Simulation summary

At the DFT-PBEsol level, MnPdO$_{4}$ (space group P2$_{1}$/c, #14) (remark: doubtful: the gap is so narrow that the bands may be crossed or inverted) shows a theoretical minimum direct band gap of 0.167 eV.

At the DFT (LDA) level, CoWAs2 (space group P63/mmc) shows an average DOS within approximately ±0.2 eV of the Fermi level of 0.513 states/eV per atom.

According to OFR2, TaWIrNi$_{5}$ (space group Amm2, #38) (remark: doubtful: it includes the strain energy of another functional's geometry) has an enthalpy of formation of -0.27 eV per atom.

At the DFT-PBEsol level, iron monoboride (space group Cmcm, #63) (parallel magnetic moments) shows a maximum site-projected spin moment of 1.176 μB, an average DOS within approximately ±0.4 eV of the Fermi level of 0.793 states/eV per atom and a spin polarization near the Fermi level of -51.71 %. As measured, FeB (Pnma) has an ordered moment of 1.1 μB (for Fe, 4 K, magnetisation).

At the DFT-PBEsol level, PdCoAu$_{6}$ (space group I4/mmm, #139) shows a V/N of 15.9 A^3/atom.

According to PET-MAD-S 1.6 (machine-learned potential), InTlF$_{6}$ (space group R-3, #148) has a C$_{44}$ of 30.67 GPa, a Poisson's ratio (Hill) of 0.236, a v$_{L}$ (polycrystal) of 2.916 km s⁻¹, an isotropic aggregate V$_{S}$ of 1.714 km s⁻¹ and a Θ$_{D}$ (elastic) of 229.6 K.

At the TM level, SmCuO3 (space group Pm-3m) shows an average DOS within approximately ±0.2 eV of the Fermi level of 1.478 states/eV per atom, a spin polarization near the Fermi level of 85.47 % and a maximum site-projected spin moment of 5.041 μB.

At the BEEF-vdW level, In$_{3}$Se$_{4}$ (space group R-3m, #166) (P = 3 GPa) shows a V/N of 25.1 A^3/atom.

According to DFT-PBEsol, Y5Se7 (space group C2/m) has an average DOS within approximately ±0.4 eV of the Fermi level of 0.223 states/eV per atom.

According to MACE-MPA-0 (machine-learned potential), Ru$_{2}$Co$_{4}$Ni (space group R3m, #160) (remark: without LO-TO splitting) has a highest Γ-point phonon frequency of 236 cm⁻¹.

According to HSE06+D3(BJ), zirconium triselenide (space group P2$_{1}$/m, #11) (biaxially strained by +1% in the (001) plane) has a theoretical minimum direct band gap of 1.506 eV.

According to DFT (r2SCAN), Sc3InAl2N6 (space group Amm2) (on the lattice of Sc3InGa2N6) has an average nearest-neighbor distance ⟨d$_{NN}$⟩ of 2.103 Å and a mean distance between the aluminum site and the 6 closest atoms of 2.179 Å.

At the hybrid DFT (HSE06) level, Sr$_{2}$HfSnSe$_{6}$ (space group P4mm, #99) (remark: doubtful: it includes the strain energy of another functional's geometry) shows an enthalpy of formation of -1.19 eV per atom.

According to DFT-PBEsol, ordered Hf$_{0.5}$Zr$_{0.5}$N (space group Pmmn, #59) has a V/N of 11.6 A^3/atom.

At the MACE-MPA-0 (machine-learned potential) level, Y$_{4}$AuHg (space group P4/mmm, #123) shows a C$_{44}$ of 31.29 GPa, a Poisson's ratio (Hill) of 0.312, a v$_{L}$ (polycrystal) of 3.397 km s⁻¹, an isotropic aggregate V$_{S}$ of 1.775 km s⁻¹ and a Θ$_{D}$ (elastic) of 194.9 K.

At the hybrid DFT (HSE06) level, Mn$_{2}$GeSe$_{4}$ (space group I-42m, #121) ([001] axis strained uniaxially by -0.8%) shows a theoretical minimum direct band gap of 2.391 eV and a maximum site-projected spin moment of 4.338 μB.

At the DFT-PBEsol level, GeSnSTe (space group P4/mmm) shows a V/N of 25.5 A^3/atom.

According to DFT (r2SCAN), Ru$_{2}$Co$_{2}$Ag (space group I4mm, #107) (lattice fixed to that of Ru$_{2}$Co$_{2}$Cu) (remark: doubtful) has a bulk elastic modulus of 296 GPa.

At the SevenNet-0+D3(BJ) (machine-learned potential) level, ordered Ge$_{0.5}$Si$_{2.5}$N$_{4}$ (space group F-43m, #216) shows an enthalpy of formation of -1.00 eV per atom.

At the B3PW91 level, RhBiSe (space group P2$_{1}$3, #198) shows an onset of the high-absorption region (α ≥ 10/μm) of 1.681 eV, a reflectivity R(λ = 589 nm) of 55.77 %, a n at 589 nm of 6.351, a k (589 nm) of 1.842, a n at 193 nm of 1.179 and a k (193 nm) of 2.348.

At the hybrid DFT (HSE06) level, antifluorite dimagnesium germanide (space group Fm-3m, #225) ([001] axis strained uniaxially by +1%) shows a V/N of 21.7 A^3/atom.

At the DFT (LDA) level, ScAsO$_{3}$ (space group R3m, #160) (remark: without LO-TO splitting) shows a highest Γ-point phonon frequency of 747 cm⁻¹.

According to DFT-PBEsol, V$_{2}$CrRh$_{5}$ (space group Amm2, #38) (Amm2 ordering, 100% unlike pairs) (remark: not the ground state) has a V/N of 13.1 A^3/atom.

According to WC, Ca$_{4}$MgTe$_{5}$ (space group R-3m, #166) (P = 6 GPa) has a theoretical minimum direct band gap of 2.392 eV.

According to MACE-MPA-0+D3(BJ) (machine-learned potential), scandium sesquioxide (space group P6$_{3}$/mmc, #194) (lattice fixed to that of Ga$_{2}$O$_{3}$) has a G$_{VRH}$ of 63.97 GPa, an E$_{Hill}$ of 179.4 GPa, a C$_{11}$ of 439.0 GPa, a C$_{12}$ of 365.9 GPa, a C$_{13}$ of 194.3 GPa and a C$_{33}$ of 413.0 GPa. In the lab, unstrained Sc2O3 (Ia-3) shows a Young's modulus of 227.6 GPa (sonic resonance). In the lab, unstrained Sc2O3 (cubic, Ia-3) shows a shear modulus of 90 GPa (293 K).

At the HSEsol level, magnesium aluminium oxide (space group R3m, #160) ([11-20] axis strained uniaxially by -2.4%) shows a conduction-band effective mass of 0.43 m₀.

According to DFT-PBEsol, MoNi$_{3}$Ge$_{2}$Si$_{2}$ (space group Amm2, #38) has an enthalpy of formation of -0.26 eV per atom.

At the DFT (r2SCAN) level, Mn$_{2}$Mg$_{5}$Ga (space group Pbam, #55) shows an average DOS within approximately ±0.4 eV of the Fermi level of 0.474 states/eV per atom, a spin polarization near the Fermi level of -29.91 % and a maximum site-projected spin moment of 4.163 μB.

At the DFT (r2SCAN) level, GeSi3O8 (space group P2/m) shows a theoretical minimum direct band gap of 4.812 eV.

At the TASK level, TiSnTaS$_{6}$ (space group R3, #146) (biaxially strained by -0.8% in the (0001) plane) shows an average DOS within approximately ±0.2 eV of the Fermi level of 0.192 states/eV per atom.

According to DFT-PBEsol, MgCdSe2 (space group Amm2) has a V/N of 28.1 A^3/atom.

According to DFT (r2SCAN), Au2SnBi (space group P3m1) has a density ρ of 12.25 g cm⁻³, an average nearest-neighbor distance ⟨d$_{NN}$⟩ of 2.862 Å, a lattice parameter a of 4.477 Å, a c-axis lattice parameter of 22.55 Å and a mean distance between the gold site and the 8 closest atoms of 2.913 Å.